formula, symmetry, system, functional, remark, result, lab value
Zr4GeC2As, P-6m2, -, DFT (PBEsol), -, calculated band gap 0.00 eV, -
ordered K2Se0.5Te0.5, P4/mmm, -, DFT (r2SCAN), -, average electron effective mass 0.33 m₀, -
WV4, R-3m, -, rMS-RPBEl, -, atomic volume 13.8 A^3/atom, -
Hf4Se7S, Cm, -, DFT (LDA), doubtful: the gap is so narrow that the bands may be inverted, average electron effective mass 0.44 m₀, -
1T-palladium diselenide, P-3m1, P = 10 GPa, DFT (r2SCAN), -, atomic volume 18.0 A^3/atom, PdSe2 (Pbca) at ambient pressure: volume = 21.20 Å³/atom (diffraction)
GaPdHfLi, F-43m, -, WC, -, hole effective mass (harmonic mean over directions) 0.560 m₀, -
ZnIr2Zr, P4/mmm, -0.75% (110) biaxial strain, hybrid DFT (HSE06), -, calculated band gap 0.00 eV, -
InMgAgSe3, Cm, -, AK13, -, average electron effective mass 0.29 m₀, -